Within PET-OMat-S (machine-learned potential), the Al₄AsP₂Sb (010) surface (space group Cm, No. 8) (6.1 Å thick film) is found to have a surface formation energy of 0.70 J/m².
Within PBE, the F₂LaN₂Ta (110) surface (space group Cmc2₁, No. 36) (3.7 Å thick film) is found to have a mean nearest-neighbor separation of 2.040 angstrom, a slab thickness between the outermost nuclei of 5.276 angstrom and a minimum atomic pair distance r_min of 1.874 angstrom.
Within PBEsol, B₄Mo (space group Immm, No. 71) is found to have an incompressibility of 292 GPa.
A sheet of GeS was studied in HSE06@PBE, where its E_vac − E_VBM equals 5.55 eV.
A neutral sulfur monovacancy (V_S) (next to 3 Mo) in MoS₄W (space group P-6m2, No. 187) (24 atoms/cell) was studied in PBE+D3(BJ), where its calculated electronic gap between occupied and empty levels equals 0.170 eV.
Within PET-OMat-S (machine-learned potential), neutral boron in an interstitial position (Bᵢ) in C15 HfZn₂ (24-atom simulation cell, Hf-rich chemical potentials) is found to have a ΔEf of 1.41 eV.
GeS₂ (space group P3₂21, No. 154) was studied in MACE-MPA-0+D3(BJ) (machine-learned potential), where its V/N equals 22.4 Å³ per atom. As measured, GeS2 (I-42d) has a volume of 22.88 Å³/atom (diffraction).
A neutral monovacancy (V_P) in P (space group Cmce, No. 64) (supercell size: 48 atoms, reference: pure elements) was studied in CHGNet 0.3.0 (machine-learned potential) (remark: doubtful: it includes the strain energy of another functional's geometry), where its ΔEf equals 0.25 eV.
RuMo (space group R-3m) was studied in PBEsol, where its electronic density of states near the Fermi level (within about 0.2 eV) equals 1.061 states/eV per atom.
A sheet of Bi₄GeSnTe₈ (space group C2/m, No. 12) (2-layer stack) was studied in r2SCAN+rVV10, where its E_vac − E_VBM equals 5.06 eV.
Within PBEsol, AlGa₄In₃Sb₈ (space group Cm, No. 8) is found to have a calculated Eg of 0.00 eV.
Within PW91, the face-centered cubic Co (001) surface (5.3 Å thick film) is found to have an electronic density of states near the Fermi level (within about 0.2 eV) of 1.486 states/eV per atom, a spin polarisation in the vicinity of the Fermi level of -78.85 % and a largest atomic spin magnetic moment of 1.873 μ_B.
Titanium on the lutetium site (Ti_Lu) in cubic H₂Lu (1 out of 8) was studied in PBEsol, where its electronic density of states near the Fermi level (within about 0.4 eV) equals 0.213 states/eV per atom.
A neutral cadmium monovacancy (V_Cd) in CdO₂Zn (space group Pmm2, No. 25) (+1% biaxial epitaxial strain on (100) (ordered-phase indexing), 32-atom simulation cell) was studied in HSE06+D3(BJ)-ATM, where its calculated widest band gap in the vicinity of the Fermi level equals 0.754 eV, its calculated electronic gap between occupied and empty levels equals 0.207 eV, its net spin magnetic moment per cell equals 2 μ_B and its largest atomic spin magnetic moment equals 0.404 μ_B.
As₃Ga₃In₂Sb₂ (space group P1, No. 1) was studied in r2SCAN, where its unit-cell parameter a equals 4.264 angstrom, its unit-cell parameter b equals 4.264 angstrom and its unit cell dimension c equals 17.69 angstrom.
A sheet of CrSiTe₃ (space group R-3, No. 148) (1-layer-thick film) was studied in LDA, where its EA equals 4.72 eV.